| Compound | Space group | Case | lab value | Functional | Remark | Result |
|---|---|---|---|---|---|---|
| vanadium difluoride (VF2) | P42/mnm | (0 0 1) facet, 4.9 Å slab | - | PW91 | - | largest local magnetic moment (spin contribution) 2.635 μB |
| Mo1 S4 Se2 W2 | Cm | neutral Se vacancy (next to 1 Mo and 2 W), supercell of 27 atoms | - | PBE+D3(BJ) | - | computed maximum bandgap in the neighbourhood of the Fermi energy 0.513 eV; computed electronic gap between occupied and empty levels 0.513 eV |
| Ge1 Mg1 Mn1 | P4/nmm | (1 0 0) facet, 3.9 Å slab | - | PBE | - | density of states within about 0.2 eV of the Fermi energy 0.711 states/eV per atom; near-EF spin polarization -1.06 %; largest local magnetic moment (spin contribution) 3.112 μB |
| Ge4S2SeTe | Pm | sheet, 2 layers | - | GLLB-SC | - | hole conductivity effective mass (directional harmonic mean) 0.535 m_0 |
| Bi2InSbTe6 | - | neutral Sb-on-Te antisite (next to 1 Bi and 2 In) in a sheet, 20-atom cell | - | PBE | - | E_vac − E_VBM 5.14 eV |
| Li1 S4 Sc1 Ta1 | P2/m | Cl atom occupying a S lattice site (5-fold site), 12.5% Cl-doped | - | PBE | - | density of states within about 0.4 eV of the Fermi energy 0.251 states/eV per atom |
| Ga1 Lu3 O6 | R-3 | - | - | r²SCAN | - | hole conductivity effective mass (directional harmonic mean) 2.033 m_0; arithmetic mean of the Voigt and Reuss shear moduli 72.77 GPa; Young's modulus E in the Hill approximation 191.5 GPa; elastic tensor component C11 294.6 GPa; elastic tensor component C12 112.4 GPa; elastic tensor component C13 131.2 GPa |
| Al1 In5 N6 | Cm | - | - | PBEsol | - | computed electronic gap between occupied and empty levels 0.154 eV |
| Cu1 In2 P1 S2 | I-4m2 | (1 0 0) facet, 4.0 Å slab | - | PBE | - | E_vac − E_VBM 5.00 eV |
| Cu2 Ni1 | Immm | neutral interstitial C atom, supercell of 27 atoms | - | LDA | doubtful | density of states within about 0.4 eV of the Fermi energy 0.700 states/eV per atom |
| zinc-blende SiGe | F-43m | (110) surface, 13.8 Å film, hydrogen-capped | - | PBE | - | E_vac − E_VBM 4.47 eV |
| Ge1 Sb2 Se4 | R-3m | neutral Ge antisite on the Se site (next to 3 Ge and 3 Se), supercell of 28 atoms | - | PBEsol | - | density of states within about 0.4 eV of the Fermi energy 0.381 states/eV per atom |
| cubic rhenium(VI) oxide | - | neutral Re vacancy, supercell of 32 atoms | - | optB88-vdW | - | density of states within about 0.4 eV of the Fermi energy 0.391 states/eV per atom |
| C1 N2 Zr3 | I4/mmm | O atom occupying a N lattice site, on 1 of 10 sublattice sites | - | WC | - | density of states within about 0.4 eV of the Fermi energy 0.252 states/eV per atom |
| chalcopyrite silver aluminium diselenide | I-42d | (1 1 0) facet, 10.7 Å slab | - | PBE | - | electron affinity 4.14 eV |
| zirconium(IV) oxide (ZrO2) | Pca21 | (1 0 0) facet, 10.6 Å slab | ZrO2 (amorphous): mean surface energy = 0.7 J/m² (surface enthalpy, derived from experimental data) | LDA | doubtful: it includes the strain energy of another functional's geometry | surface energy 1.89 J/m² |
| La2 N4 O3 Si3 | P-421m | (1 0 0) facet, 3.9 Å slab | - | PBEsol | - | surface energy 1.62 J/m² |
| Cu1 Ni2 Zn3 | P4/mmm | - | - | BLYP | - | computed band gap 0.00 eV |
| Sn2Si5C5 | Cm | - | - | PET-OMat-S (machine-learned potential) | - | highest Γ-point phonon frequency of the simulation cell 1020 1/cm |
| Cd1 Mg1 O6 Zn4 | C2 | - | - | PBE | - | conduction-band effective mass 0.14 m_0 |
| ordered TlSe0.5S0.5 | Ima2 | - | - | PBEsol | - | formation energy per atom -0.23 eV atom⁻¹ |
| Al1 C2 Nb3 | P63/mmc | neutral Nb vacancy (3-fold site), supercell of 48 atoms | - | r²SCAN | - | density of states within about 0.4 eV of the Fermi energy 0.284 states/eV per atom |
| Al2 Ga1 In3 Se6 | - | 2D form | - | PET-MAD-S 1.6 (machine-learned potential) | - | formation energy per atom -0.72 eV atom⁻¹ |
| TaOs2Al | Fm-3m | (110) surface, 6.5 Å film | - | PET-OMAD-S (machine-learned potential) | - | surface energy 2.99 J/m² |
| N6 Nb1 Ti5 | C2/m | neutral interstitial C atom, vs. pure elements, 36 atoms/cell | - | PBEsol | - | defect formation enthalpy ΔHf 5.38 eV |
| chromium silicon tritelluride (CrSiTe3) | R-3 | 2D form, N = 2 layers | - | PBE+D3(BJ) | - | hole conductivity effective mass (directional harmonic mean) 0.291 m_0; largest local magnetic moment (spin contribution) 2.825 μB |
| K2 O3 Zn2 | P21/c | - | - | PBE+D3(BJ) | - | volume per atom 15.2 Å³/atom |
| As2 Ba1 Cu1 Ru1 | I-4m2 | - | - | MACE-MPA-0 (machine-learned potential) | - | volume per atom 21.5 Å³/atom |
| Al1 As6 Ga2 In3 | Cm | - | - | PBE | - | length of lattice vector a 15.63 Å; b 4.202 Å; c 10.06 Å |
| Al4 Ni3 | C2/m | - | - | EAM (force field) | without LO-TO splitting | top zone-centre optical mode 374 1/cm |
| NaTl-type LiZn | Fd-3m | - | volume = 15.14 Å³/atom (diffraction) | PET-OMat-S (machine-learned potential) | - | volume per atom 14.6 Å³/atom |
| ordered Sr0.5Ca0.5Te | P4/mmm | - | - | HSE06@PBE | - | computed band gap 2.49 eV |